First-principles data

Formula & Symmetry & Method & r2SCAN electronic dielectric constant & measured \\
\hline
SiSe & Cmc21 & r2SCAN & 7.65 & - \\
NaBiO2 & C2/c & r2SCAN & 4.76 & - \\
trigonal Cu$_3$CsS$_2$ & P-3m1 & r2SCAN & 4.78 & - \\
Na2MgSi2O6 & Fdd2 & r2SCAN & 2.34 & - \\
monoclinic Ga$_2$S$_3$ & - & r2SCAN & 5.57 & Ga2S3 (γ, F-43m): electronic permittivity = 5.8 (298 K, infrared reflectivity) \\
LiNbO3-type SnZnO$_3$ & - & r2SCAN & 4.32 & - \\
orthorhombic TiZr$_2$O$_6$ & Pbcn & r2SCAN & 5.42 & - \\
TaNbO5 & Pnma & r2SCAN & 4.04 & - \\
triclinic MgBa$_7$As$_{16}$S$_{32}$ & P1 & r2SCAN & 6.04 & - \\
AgAl5S8 & F-43m & r2SCAN & 5.95 & - \\
orthorhombic Bi$_2$SiO$_5$ & Cmc2$_1$ & r2SCAN & 4.60 & - \\
rhombohedral K$_2$GeTe$_3$O$_{12}$ & R-3m & r2SCAN & 3.44 & - \\
fluorite CeO$_2$ & - & r2SCAN & 6.93 & electronic permittivity = 5.31 (single crystal, transmissivity and reflectivity) \\
wurtzite-stannite HgCu$_2$SiS$_4$ & - & r2SCAN & 8.07 & - \\
monoclinic ErK$_3$F$_6$ & P2$_1$/c & r2SCAN & 1.95 & - \\
hexagonal Hg$_2$NaO$_2$I & P6$_2$22 & r2SCAN & 4.85 & - \\
monoclinic NaSbP$_2$O$_8$ & C2/m & r2SCAN & 2.77 & - \\
trigonal Ta$_4$Sr$_5$O$_{15}$ & P-3m1 & r2SCAN & 4.22 & - \\
Ca2In2O5 & Pnma & r2SCAN & 3.90 & - \\
orthorhombic Y$_2$BaSe$_4$ & Pnma & r2SCAN & 6.11 & - \\
CsCuZrSe3 & Cmcm & r2SCAN & 8.31 & - \\
MgHg2Te3 & Cc & r2SCAN & 9.27 & - \\
cubic TiSiO$_4$ & F-43m & r2SCAN & 2.45 & - \\
monoclinic Al$_2$Ca$_3$P$_4$ & C2/c & r2SCAN & 7.68 & - \\
orthorhombic Cu$_8$GeS$_6$ & Pmn2$_1$ & r2SCAN & 9.91 & - \\
rhombohedral La$_4$Ba$_3$O$_9$ & R3 & r2SCAN & 3.96 & - \\
rhombohedral La$_2$H$_4$Se & R-3m & r2SCAN & 6.55 & - \\
rhombohedral LuGaB$_2$O$_6$ & R-3 & r2SCAN & 3.36 & - \\
trigonal Ga$_2$Mg$_2$S$_5$ & P-3m1 & r2SCAN & 5.16 & - \\
monoclinic W$_2$BiAgO$_8$ & C2/m & r2SCAN & 5.21 & - \\
triclinic HgAg$_2$GeTe$_2$S$_2$ & P1 & r2SCAN & 10.16 & - \\
triclinic Sc$_7$BiLa$_8$O$_{24}$ & P-1 & r2SCAN & 4.74 & - \\